zinc-blende AlP in F-43m, on the r2SCAN structure by LAK -> calculated minimum direct energy gap 4.45 eV [experiment: smallest direct gap 3.63 eV (zincblende, 4 K, optical)]
2H-MoSe2 in P63/mmc by B3LYP (remark: it relaxed far from the starting structure) -> atomic volume 32.2 Å³ per atom
Cs2TlAgBr6 in Fm-3m by HSE06 -> E_f -1.14 eV per atom
Yb₃K₆P₅S₂₀ in C2/c by RPBE -> total magnetic moment per atom 0.09 μB/atom
C15 Co₂Ta in Fd3̄m by LDA -> E_f -0.30 eV per atom
CeRh3 in Pm-3m by PBE -> total magnetic moment per atom 0.00 μB/atom
CsH₂PO₄ (CDP) in P2₁/m by SCAN -> E_f -1.99 eV per atom [experiment: formation enthalpy -374 kcal/mol (298 K)]
tetragonal diiron boride by optB88-vdW -> E_f -0.27 eV per atom [experiment: formation enthalpy -71.2 kJ/mol (tetragonal)]
cubic calcium zirconium oxide by PBEsol -> E_f -3.19 eV per atom [experiment: CaZrO3 (Pnma): formation enthalpy -1767 kJ/mol (298 K, Kubaschewski's thermochemical tables)]
B2 RuHf by PBEsol -> total magnetic moment per atom 0.00 μB/atom
Ba3NiSb2O9 in P63mc by PBE+D3 -> optical permittivity ε_opt 6.04
Ca₄GdO(BO₃)₃ (gadolinium calcium oxoborate) in Cm by HSE06+D3 -> E_f -3.16 eV per atom
B19 PtTi in Pmma by vdW-DF2 -> E_f -0.89 eV per atom
cubic BZO in Pm3̄m by revTPSS -> E_f -3.35 eV per atom [experiment: formation enthalpy -423.2 kcal/mol (298 K)]
PbCrO₄ (lead chromate) in P2₁/c by revPBE+D3 (remark: D3 may have made this false) -> atomic volume 15.0 Å³ per atom [experiment: volume 14.62 Å³/atom (diffraction)]
InBiBa₂Se₅ in Cmc2₁ by PBE0 -> calculated band gap 2.45 eV [experiment: band gap 1.4 eV]